Computed values

When orthorhombic CsYBeTe3 (cesium yttrium beryllium telluride) (Cmcm) is calculated with r2SCAN+rVV10, the magnetic moment per atom is 0.0 μ_B/atom.
When a (001)-oriented monoclinic AlHSe2 surface (Pm) is calculated with DFT-r2SCAN (remark: may be polar), the surface energy γ is 0.2 J m-2.
We ran r2SCAN+Gutzwiller with U = 7 eV on orthorhombic MnFeB3 (manganese iron boride) (Cmcm) (u: 7.0) and found that its DFT+Gutzwiller mass renormalization is 1.22 and its single-axis root-mean-square local moment of the most magnetic atom in the Gutzwiller approximation is 1.812 μ_B.
We ran r2SCAN+rVV10 on the (001) surface of P2Cl4 (P21/c) and found that its surface energy γ is 0.1 J m-2.
When a (111)-oriented surface of tetragonal Sc4AuCd3 intermetallic (P4/mmm) is calculated with DFT-r2SCAN, the surface energy γ is 1.3 J m-2.
We ran r2SCAN+DMFT at 600 K on tetragonal Sr3Mn2O7 (strontium manganese oxide) (I4/mmm) and found that its magnetic-ion PDOS normalized to the total DOS at the poorer DMFT gap edge (0 when the gap is absent or determined by a wide band) is 61 %.
We ran derived from r2SCAN and from the RPA on formation and cohesion (on r2SCAN's orbitals) on tetragonal ScTiO (scandium titanium oxide) (P4/nmm) and found that its unsigned error in the DFT E_form relative to RPA is 0.07 eV/atom.
We ran DFT-r2SCAN on orthorhombic PrNiHg intermetallic (Cmcm) and found that its enthalpy of formation is -0.4 eV/atom.
When cubic Ta2MoIr intermetallic (Fm-3m) is calculated with DFT-r2SCAN, the shear modulus μ is 122 GPa and the modulus of elasticity in tension is 319 GPa.
We ran DFT-r2SCAN on NbMn2 (P63/mmc) and found that its cell volume per atom is 15 A^3/atom.
When VCr3 (Fm-3m) (double counting: fixed, bands: r2scan, kelvin: 600) is calculated with r2SCAN+DMFT at 600 K with a fixed double counting, paramagnetic, the DMFT bandgap Eg in the PM phase is 0.0 eV, the mass enhancement m*/m from DFT+DMFT is 1.23, the Sommerfeld parameter γ per f.u. in dynamical mean-field theory (DMFT) is 6.7 mJ/(mol K²), the DMFT local moment m_loc on long timescales is 0.12 μ_B and the instantaneous on-site magnetic moment m_inst (DMFT) is 1.964 μ_B.
When orthorhombic Mn3Fe5 intermetallic (Cmmm) (u: 6.2, double counting: fixed, bands: pbesol, kelvin: 600) is calculated with PBEsol+DMFT at 600 K with U = 6.2 eV and a fixed double counting, the magnetic-ion PDOS normalized to the total DOS at the poorer DMFT gap edge (0 when the gap is absent or determined by a wide band) is 0.00 %.
We ran r2SCAN+rVV10 on tetragonal HgCd4S5 (mercury cadmium sulfide) (I-4) and found that its magnetic moment per atom is 0.0 μ_B/atom.
We ran DFT-r2SCAN on tetragonal NaGaSn2N4 (sodium gallium tin nitride) (I-42m) and found that its r2SCAN-calculated ε_inf is 6.51.
When Ba3Cr2O8 (C2) is calculated with DFT (HSE06), the HSE06 starting-point band gap for G0W0 is 2.33 eV.
We ran DFT-HSE06 on orthorhombic barium orthothiosilicate (Ba2SiS4) (Pnma) and found that its calculated E_gap is 4.1 eV.
We ran DFT-r2SCAN on fluorite-type scandium(II) hydride (Fm-3m) and found that its cell volume per atom is 9 A^3/atom. Experimentally, ScH2 (Fm-3m) has a volume of 9.12 Å³/atom (diffraction).
When the (107) surface of Ca2Ni6P5 (I4/mmm) (no spin) is calculated with DFT-r2SCAN, the E_vac − EF is 3.9 eV.
When C14 Mn2Ta is calculated with DFT-r2SCAN, the maximum atomic magnetic moment μ_max is 2.76 μ_B, the magnetization is 0.00 T, the spin polarization ratio at the Fermi energy (absolute value) is 0.00 % and the energy by which FM order is favored over the best competing order is -90 meV per magnetic atom.
When orthorhombic GeO4Ti (Cmmm) is calculated with DFT-r2SCAN, the cell volume per atom is 10 A^3/atom.
We ran the RPA on formation and cohesion (on r2SCAN's orbitals) on WC-type chromium monocarbide and found that its formation energy in the random phase approximation is -0.03 eV/atom and its atomisation energy per atom within the random phase approximation (RPA) is 5.39 eV/atom.
We ran Boltzmann equation in r2SCAN on aluminium nitride (AlN) (temperature: 300) and found that its BTE-calculated mean phonon thermal conductivity κph at 300 K using the r²SCAN functional is 330.60 W/(m·K), its lowest directional κL at 300 K (r2SCAN, phonon BTE) is 308.54 W/(m·K), its highest-to-lowest directional ratio of lattice thermal conductivity κl at 300 K obtained by solving the BTE with r2SCAN force constants is 1.11, its mean relative phonon linewidth at 300 K (BTE, r2SCAN) is 0.19 % and its Wigner coherence term as a fraction of the total lattice thermal conductivity at 300 K (r2SCAN, Boltzmann transport) is 0.03 %. As measured, it has a thermal conductivity of 170 W/(m K) (packaging ceramic).
We ran DFT-r2SCAN on a (001)-oriented surface of tetragonal Ca8Y intermetallic (I4/mmm) and found that its E_vac − EF is 2.8 eV.
We ran DFT-r2SCAN on tetragonal La16Ni8O33 (lanthanum nickel oxide) (I-4) and found that its cell volume per atom is 13 A^3/atom.
When orthorhombic KO6SbW (Ima2) is calculated with DFT-r2SCAN, the magnetic moment per atom is 0.0 μ_B/atom.
When orthorhombic bismuth cobaltate (BiCoO3) (Pnma) is calculated with r2SCAN+U, the magnetic moment per atom is 0.0 μ_B/atom.
We ran r2SCAN+rVV10 on cubic lithia (Li2O) (Fm-3m) and found that its magnetic moment per atom is 0.0 μ_B/atom.
We ran rev-vdW-DF2 on orthorhombic silicon(IV) sulfide (Ibam) and found that its Debye sound velocity is 1.52 km s⁻¹, its maximum sound velocity over all directions is 7.90 km s⁻¹, its lowest elastic wave velocity along any direction is 0.64 km s⁻¹, its polycrystalline acoustic impedance is 7.6 MRayl and its minimum lattice thermal conductivity at 300 K (Cahill model) is 0.47 W/(m·K).
We ran r2SCAN+rVV10 on tetragonal Cu2CdBr4 (copper cadmium bromide) (I-42m) and found that its magnetic moment per atom is 0.0 μ_B/atom.
When low-cristobalite gallium orthophosphate is calculated with DFT-r2SCAN, the B0 is 19 GPa.
We ran DFT-r2SCAN on L12 MnZn3 and found that its enthalpy of formation is -0.1 eV/atom.
When Y3IrGe3 (C2/m) is calculated with DFT-r2SCAN, the enthalpy of formation is -1.0 eV/atom.